First-principles data

At the r2SCAN level, Rh2PtO4 [No. 69] shows a ΔEf of -0.59 eV/atom.

At the r2SCAN+rVV10 level, Nb3RbO2N4 [No. 15] shows a ΔEf of -1.64 eV/atom.

At the r2SCAN+rVV10 level, Fe3Rb2Te4 [No. 72] shows a ΔEf of -0.53 eV/atom.

As measured, AgF2 (Pbca) has a formation enthalpy of -360.1 kJ/mol (at 298 K, from a thermochemical table). At the HSE06 level, AgF2 [I4/mcm] shows a ΔEf of -1.12 eV/atom.

At the r2SCAN level, AlLa [No. 63] shows a ΔEf of -0.41 eV/atom.

At the PBE level, potassium aurate (KAuO2) [No. 63] shows a ΔEf of -0.79 eV/atom.

According to PBE, ReVNaO6 [No. 216] has a ΔEf of -1.94 eV/atom.

According to r2SCAN, Tl4RhCs3 [No. 66] has a ΔEf of -0.13 eV/atom.